First-principles data

compound	symmetry	case	functional	remark	result	experiment
calcium titanium tin oxide Ca2TiSnO6	Fm-3m	-	MACE-MPA-0 (machine-learned potential)	-	cell volume per atom 13 Å³ per atom	-
Na2Ga intermetallic	I4/mcm	keeping the Na2Au lattice	MACE-MPA-0 (machine-learned potential)	-	wavenumber of the lowest-lying optical phonon at the Brillouin zone centre (negative if imaginary) 44.53 cm⁻¹	-
SnSi5C6	Pm	+1.5% equibiaxial strain in (001), other strain components zero	PBEsol	-	mean NN distance 1.910 angstrom; smallest first-neighbour distance of carbon 1.852 angstrom; maximum first-shell C–neighbour separation r_max 2.145 angstrom	-
GeSn4S2Te3	I4mm	-	WC	-	cell volume per atom 28 Å³ per atom	-
gallium aluminum nitride GaAlN2	R3m	uniaxially strained by -0.75% along [11-20]	SevenNet-0+D3(BJ) (machine-learned potential)	-	ΔE vs. the undeformed cell 0.546 meV/atom; uniaxial stress (tension positive) -2.072 GPa	-
calcium iron tantalum oxide Ca2FeTaO6	P4/mmm	-	LAK	doubtful: it includes the strain energy of another functional's geometry	ΔEf -2.9 eV atom⁻¹	-
PdCuSnBi	Pmm2	-	PBE	-	wavenumber of the lowest-lying optical phonon at the Brillouin zone centre (negative if imaginary) 35.38 cm⁻¹	-
gallium orthophosphate	I-4	keeping the AlPO4 lattice	PBEsol	-	static εr 5	unstrained GaPO4 (alpha-quartz type, P3121): static permittivity 6.1 (single crystal, in the basal plane, 298 K, unclamped, at 1 kHz)
Ge4SSeTe2	-	sheet	PBE	-	hole effective mass mh* harmonically averaged over directions 0.162 m₀	-
titanium tantalum vanadium silicide TiTaVSi6	P2	under uniaxial strain of +3% in the [010] direction, other dimensions fixed	vdW-DF-cx	-	computed band gap 0.0 eV	-
Mo2W3 intermetallic	C2/m	keeping the Nb2W3 lattice	PBEsol	-	D(E) averaged from about 0.2 eV below to about 0.2 eV above EF 0.508 states/eV per atom	-
hafnium molybdenum telluride HfMoTe4	-	2D slab, biaxial in-plane strain ε = +0.8%	PW91	doubtful: the cells may differ in a second way, such as a distortion that only some of them made, so their differences needn't come from the stated change	electron work function 5.2 eV	-
BiCrO3	P4mm	-	TPSS	not the ground state	net magnetization 0.6 μB/atom	BiCrO3 (C2/c): saturation moment per atom 0.01 μB (in a saturating field, approximate weak net moment of antiferromagnet, below 120 K)
Co3Pd intermetallic	C2/m	+0.75% (001) biaxial strain	optB88-vdW	-	D(E) averaged from about 0.2 eV below to about 0.2 eV above EF 1.001 states/eV per atom; spin polarisation in the vicinity of the Fermi level -73.51 %; maximum spin magnetic moment on a single atom 1.706 μB	-
Cs2VF6	Cmcm	-	PBE+U	-	ΔEf -3.2 eV atom⁻¹	-
yttrium gallium scandium nitride Y2GaScN4	P3m1	pressurized to 3 GPa	SevenNet-0 (machine-learned potential)	-	cell volume per atom 15 Å³ per atom	-
potassium fluoride	Fm-3m	uniaxially strained by -1% along [001]	r²SCAN+D3(BJ)-ATM	doubtful	hole effective mass mh* harmonically averaged over directions 2.820 m₀	-
SnSb2Te4	-	2D slab, biaxial in-plane strain ε = +1.5%	PBE	-	computed minimum direct energy gap 0.841 eV	-
zirconium titanium selenide ZrTiSe4	I-4m2	under uniaxial strain of +3% in the [100] direction, other dimensions fixed	PBEsol	-	computed band gap 0.0 eV	-
ilmenite-type manganese metagermanate	R-3	under uniaxial strain of -3.6% in the [0001] direction, other dimensions fixed	revTPSS	-	maximum spin magnetic moment on a single atom 4.375 μB	MnGeO3 (R-3): ordered moment 4.6 μB (for Mn, at 4.2 K, by neutron diffraction, on a powder)
calcium lead aluminum sulfide CaPbAl4S8	P422	-	PET-MAD-S 1.6 (machine-learned potential)	-	wavenumber of the lowest-lying optical phonon at the Brillouin zone centre (negative if imaginary) 37.14 cm⁻¹	-
PbZn5SeTe5	P3m1	on the lattice of CdZn5SeTe5	HSE06@PBE	-	computed band gap 1.0 eV	-
SnO2	C2/m	-	rigid-ion Morse (force field)	-	cell volume per atom 14 Å³ per atom	SnO2 (P42/mnm): volume 11.92 Å³/atom (diffraction)
PdAgCuBi intermetallic	P3m1	-	PET-OMAD-S (machine-learned potential)	-	wavenumber of the lowest-lying optical phonon at the Brillouin zone centre (negative if imaginary) 62.53 cm⁻¹	-